As measured, O3 W1 (P21/c) has a density of 7.16 g/cm³ (specific gravity). PBEsol gives O3 W1 (P-421m) a lattice constant a of 7.596 Å, a lattice constant c of 3.870 Å, a density of 6.897 g/cm³ and a mean distance to the nearest neighbour of 1.808 Å.
PBEsol predicts that ordered MnAl1.5Ga1.5 (C222) has a lattice constant a of 5.273 Å, a lattice constant b of 7.912 Å, a lattice constant c of 5.269 Å, a density of 6.043 g/cm³ and a mean distance to the nearest neighbour of 2.626 Å.
r2SCAN predicts that Ca1 In2 Sb1 (P4/mmm) (remark: doubtful: the k-mesh, or the interpolation on it, may be too coarse) has a lattice constant a of 4.538 Å, a lattice constant c of 5.271 Å, a mean distance to the nearest neighbour of 3.209 Å, a shortest distance from In to its first shell of neighbours of 3.209 Å and a longest distance from In to its first shell of neighbours of 3.478 Å.
r2SCAN gives Ni3 O4 (Cmmm) ((001)-plane biaxial strain: +3%) a lattice constant a of 6.005 Å, a lattice constant b of 8.126 Å, a lattice constant c of 2.792 Å, a density of 5.851 g/cm³, a mean distance to the nearest neighbour of 1.931 Å and a shortest distance from O to its first shell of neighbours of 1.884 Å.
Experiment gives C5 Fe1 O5 (C2/c) a = 11.71, b = 6.8, c = 9.28 Å (X-ray diffraction, on the paper's own axes). HSE06+D3 gives C5 Fe1 O5 (C2/c) a lattice constant a of 11.72 Å, a lattice constant b of 6.750 Å, a lattice constant c of 9.303 Å, a density of 1.860 g/cm³, a mean distance to the nearest neighbour of 1.202 Å and a β of the conventional cell of 108.1 °.
r2SCAN predicts that Al5 Co1 Nb1 Ti3 (P4mm) (-1% uniaxial strain parallel to [001]) has a lattice constant a of 2.820 Å, a lattice constant c of 19.02 Å, a density of 4.726 g/cm³, a mean distance to the nearest neighbour of 2.703 Å, a shortest distance from Co to its first shell of neighbours of 2.437 Å and a longest distance from Co to its first shell of neighbours of 2.441 Å.
r2SCAN predicts that Al1 F6 K2 (P-3m1) (at p = 5 GPa) has a lattice constant a of 5.439 Å, a lattice constant c of 4.310 Å, a density of 3.295 g/cm³, a mean distance to the nearest neighbour of 1.979 Å, a shortest distance from F to its first shell of neighbours of 1.788 Å and a longest distance from F to its first shell of neighbours of 1.788 Å.
r2SCAN gives ordered Ga0.75Al0.25P0.75As0.25 (Pmm2) a lattice constant a of 3.896 Å, a lattice constant b of 3.897 Å, a lattice constant c of 11.01 Å, a density of 4.012 g/cm³ and a mean distance to the nearest neighbour of 2.378 Å.
r2SCAN predicts that Ta2RuPt (Cmmm) (-1.6% uniaxial strain along [001]) has a lattice constant a of 7.596 Å, a lattice constant b of 8.193 Å, a lattice constant c of 4.106 Å, a density of 17.11 g/cm³, a mean distance to the nearest neighbour of 2.726 Å and a shortest distance from Pt to its first shell of neighbours of 2.793 Å.
As measured, Ge1 Mn1 Ni1 (Ni2In type, P63/mmc) has a = 4.066, c = 5.392 Å. PBEsol predicts that Ge1 Mn1 Ni1 (P63/mmc) (parallel spin alignment) has a lattice constant a of 4.012 Å, a lattice constant c of 5.161 Å, a density of 8.599 g/cm³ and a mean distance to the nearest neighbour of 2.404 Å.
HSE06+D3 gives C7H8N4Te (P21) a lattice constant a of 4.530 Å, a lattice constant b of 5.651 Å, a lattice constant c of 17.51 Å, a density of 2.044 g/cm³, a mean distance to the nearest neighbour of 1.207 Å and a β of the conventional cell of 88.55 °.
r2SCAN gives Hf1 O8 Ta2 V1 (C222) a lattice constant a of 5.591 Å, a lattice constant b of 10.02 Å, a lattice constant c of 5.597 Å, a density of 7.621 g/cm³, a mean distance to the nearest neighbour of 1.999 Å and a shortest distance from O to its first shell of neighbours of 1.973 Å.